[r²SCAN] monoclinic CdGa5Te6 [Cm, monoclinic]: V/N = 31.9 Å^3/atom
[r²SCAN] tetragonal CaZrV2O8 [I-4m2, tetragonal]: V/N = 12.6 Å^3/atom
[r²SCAN] tetragonal YCoGaGe2 [I4mm, tetragonal]: V/N = 17.3 Å^3/atom
[r²SCAN] tetragonal CsNaPd4As4 [P4/mmm, tetragonal]: V/N = 22.4 Å^3/atom
[r²SCAN] tetragonal Ag3NbS4 [I-42m, tetragonal]: V/N = 23.5 Å^3/atom
[r²SCAN] KB3Cl3 [R-3]: V/N = 24.0 Å^3/atom
[r²SCAN] θ-CuAl2 [I4/mcm]: V/N = 14.4 Å^3/atom [lab value: volume = 14.96 Å³/atom (diffraction)]
[r²SCAN] orthorhombic K5GdO4 [Pmmn, orthorhombic]: V/N = 22.3 Å^3/atom
[r2SCAN+rVV10] BaGa [Cmcm]: V/N = 34.1 Å^3/atom
[r²SCAN] ScIr4In4 [R-3m]: V/N = 18.2 Å^3/atom
[r²SCAN] hexagonal TbThAl4 [P6/mmm, hexagonal]: V/N = 21.9 Å^3/atom
[PBE] L12 Pt3Pb: V/N = 17.6 Å^3/atom [lab value: volume = 16.71 Å³/atom (diffraction)]